| Crystal | Symmetry | Case | Theory | Remark | Result | experiment |
|---|---|---|---|---|---|---|
| MoC | P6_3/mmc, No. 194 | (10-10) slab, slab thickness = 5.0 Å | rVV10 | doubtful: it includes the strain energy of another functional's geometry | E_surf 2.55 J/m2 | - |
| SrSnP | - | (001) film, about 9 Å thick (on the ordered crystal's own axes), with Pb for the outermost Sn | HSEsol | - | calculated band gap 0.00 eV | - |
| Ge | Ia-3, No. 206 | - | PBE | - | volume 22.6 Å³/atom | Ge (Fd-3m): volume 22.64 Å³/atom (298 K, diffraction) |
| WZ GaAs | - | (10-10) slab, slab thickness = 10.3 Å | revPBE+D3(BJ) | doubtful: it includes the strain energy of another functional's geometry | E_surf 0.85 J/m2 | GaAs (F-43m): surface energy 0.73 J/m² (single crystal, (110) face, indentation bend fracture) |
| ScBS3 | I-4m2, No. 119 | (100) slab, slab thickness = 3.4 Å | PBEsol | - | valence band maximum below the vacuum level 5.69 eV | - |
| Ni3CoSi8 | Pmmm, No. 47 | neutral Ni-on-Si antisite defect (Ni_Si) (next to 4 Ni), periodic cell with 24 atoms | PBE | - | DOS near EF (about ±0.4 eV) 0.296 states/eV per atom | - |
| TaC | P6_3mc, No. 186 | neutral C vacancy (V_C) (site 1 of 2), supercell size: 32 atoms, chemical potential limit: Ta-rich | PBEsol | - | defect formation energy 1.22 eV | - |
| TiZrSr2O6 | P4mm, No. 99 | - | MACE-MPA-0+D3(BJ) (machine-learned potential) | - | volume 13.4 Å³/atom | - |
| In2SeS | P2_1/m, No. 11 | 2D sheet, 1-layer slab | PBE+D3(BJ) | - | ΔHf -0.39 eV/atom | - |
| GeSiO4 | C222_1, No. 20 | (110) slab, slab thickness = 15.0 Å | HSE06@PBE | - | calculated minimum direct band gap 5.992 eV | - |
| VTa2Hf2C5 | R3m, No. 160 | N substitutional on C (N_C) (site 4 of 5), doped with 6.67% nitrogen | PBE | - | DOS near EF (about ±0.4 eV) 0.303 states/eV per atom | - |
| Ge3Si3N8 | Imm2, No. 44 | neutral Si vacancy (V_Si) (6-fold site), 28-atom cell, chemical potentials of the pure elements | LDA | doubtful: the cell, or its vacuum, may be too small for this result | defect formation energy 9.18 eV | - |